| Compound | Space group | Case | Functional | Remark | Result | experiment |
|---|---|---|---|---|---|---|
| SrLiAs | P6_3/mmc | - | PBEsol | - | enthalpy of formation -1.04 eV per atom | - |
| MgZnSiAl2 | I4mm | +1% uniaxial strain parallel to [110] | r²SCAN | - | density of states within about 0.2 eV of the Fermi energy 0.293 states/eV per atom; strain energy per atom 0.283 meV atom⁻¹; uniaxial normal stress (compression negative) 0.669 GPa | - |
| Bi2O2Te | I4/mmm | sheared by +1.5% between the [100] and [001] axes | MACE-MPA-0 (machine-learned potential) | - | strain energy per atom 0.357 meV atom⁻¹; shear stress σs 0.370 GPa | - |
| As2Se3 | - | free-standing 2D crystal | r²SCAN | - | CBM depth below vacuum 4.42 eV | - |
| CsInTe | Cmcm | - | r²SCAN+rVV10 | - | density of states within about 0.2 eV of the Fermi energy 0.083 states/eV per atom | - |
| HfSiO4 | F-43m | -1.2% uniaxial strain along [110] | PBEsol | - | static dielectric constant ε0 3.9 | unstrained HfSiO4 (I41/amd): static permittivity = 9.71 (powder, LCR meter at 1 MHz) |
| RuBi2AlO6 | R-3 | - | rev-vdW-DF2 | - | net magnetic moment μ 0.10 μ_B/atom | - |
| CoPt2Ni9 | P4/mmm | -1.6% uniaxial strain along [100] | SevenNet-0 (machine-learned potential) | - | atomic volume 11.7 A^3/atom | - |
| NiSi | Pmmn | sheared by +3.6% between the [010] and [100] axes | LDA | - | theoretical band gap 0.00 eV | unstrained NiSi (Pnma): band gap = 0 eV (metallic, no gap) |
| ZrOsCoGa | F-43m | constrained to the ZrFeCoGa lattice | r²SCAN | - | mean NN distance 2.595 angstrom; average nearest-neighbor distance at the 8-coordinate Os site 2.595 angstrom | - |
| CoSe2 | C2/m | pressurized to 9 GPa | rev-vdW-DF2 | - | density of states within about 0.2 eV of the Fermi energy 0.307 states/eV per atom | - |
| Ge5C3 | P-4m2 | - | r²SCAN | - | atomic volume 15.0 A^3/atom | - |
| UPt4Cd | F-43m | - | MS1 | not the ground state | enthalpy of formation -0.56 eV per atom | - |
| KS | P-62m | - | PET-OMAD-S (machine-learned potential) | - | atomic volume 29.6 A^3/atom | - |
| tetragonal MgF2 | - | biaxially strained by -3% in the (001) plane | r²SCAN | without LO-TO splitting | top zone-centre optical mode 571 cm^-1 | unstrained MgF2 (rutile, P42/mnm): highest zone-centre phonon = 511.2 cm⁻¹ (single crystal, 300 K, Raman spectroscopy) |
| NbAg8 | I4/mmm | - | SevenNet-0 (machine-learned potential) | - | Hill shear modulus 19.27 GPa; Hill-averaged Young's modulus 54.21 GPa; elastic stiffness c11 125.2 GPa; elastic stiffness c12 79.78 GPa; elastic stiffness c13 88.85 GPa; elastic stiffness c33 108.7 GPa | - |
| MgMnSe2 | P-4m2 | pressurized to 6 GPa | QSGW | - | theoretical band gap 3.23 eV | - |
| MgSe2 | P-3m1 | - | LDA | - | atomic volume 21.2 A^3/atom | - |
| Hf2IrPdSi2 | P2_1/c | - | optPBE-vdW | doubtful: it includes the strain energy of another functional's geometry | enthalpy of formation -0.94 eV per atom | - |
| ScP | P6_3/mmc | starting prototype: NiAs | HSE06 | doubtful: it includes the strain energy of another functional's geometry | enthalpy of formation -1.58 eV per atom | ScP (Fm-3m): formation enthalpy = -343 kJ/mol (298 K, Knudsen effusion at 1767-2209 K) |
| Ga4B2N4AsP | Cm | - | LDA | - | theoretical band gap 1.09 eV | - |
| SrMg5Pb2O | Cm | - | HSE06 | - | enthalpy of formation -0.61 eV per atom | - |
| K3Ca2F7 | I4/mmm | - | PBEsol | - | absorption edge at α = 10 μm⁻¹ 7.511 eV; reflectivity R(λ = 589 nm) 3.491 %; optical constant n at 589 nm 1.460; extinction coefficient k at 589 nm 0.000; optical constant n at 193 nm 1.632; extinction coefficient k at 193 nm 0.062 | - |
| Ti3Mo3CN2 | P31m | constrained to the Zr3Ti3CN2 lattice | HSE06 | - | theoretical band gap 0.00 eV | - |